## MgSn2O3 in P21/m
DFT-PBE results
mean atomic volume: 19 Å³/atom

## FeB-type TiSi in Pnma
DFT-PBE results
mean atomic volume: 15 Å³/atom

## ZrTi2C in P63/mmc
PET-OMAD-S (machine-learned potential) results
mean atomic volume: 15 Å³/atom

## BaNbMnAs2 in I-4m2
PET-OMat-S (machine-learned potential) results
mean atomic volume: 23 Å³/atom

## BaPbHf2O6 in P4/mmm
revPBE results
mean atomic volume: 15 Å³/atom

## ordered Si0.75Ge0.25 in Cc
PET-OMAD-S (machine-learned potential) results
mean atomic volume: 19 Å³/atom

## Al6As2PSb3 in P31m
SCAN results
mean atomic volume: 26 Å³/atom

## AlB2-type ZrB2 in P6/mmm
DFT-PBE results
mean atomic volume: 10 Å³/atom
experiment: volume = 10.18 Å³/atom (diffraction)

## rock-salt NaBr in Fm-3m
PET-MAD-S 1.6 (machine-learned potential) results
mean atomic volume: 26 Å³/atom
experiment: volume = 26.65 Å³/atom (305 K, diffraction)

## MoSSe in Pm
PBE+D3(BJ) results
mean atomic volume: 18 Å³/atom

## Na4IrO4 in I4/m
DFT-PBE results
mean atomic volume: 14 Å³/atom

## Cd2ZnTe3 in P3m1
DFT-PBEsol results
mean atomic volume: 32 Å³/atom

## CoPtNi in I4mm
EAM (force field) results
mean atomic volume: 12 Å³/atom

## ordered Pb2Si0.5Ge0.5 in P4/mmm
SevenNet-0 (machine-learned potential) results
mean atomic volume: 31 Å³/atom

## YAgTi2O6 in Pmn21
DFT-PBEsol results
mean atomic volume: 11 Å³/atom

## Sn3Si5Ge4 in P31m
PET-OMat-S (machine-learned potential) results
mean atomic volume: 25 Å³/atom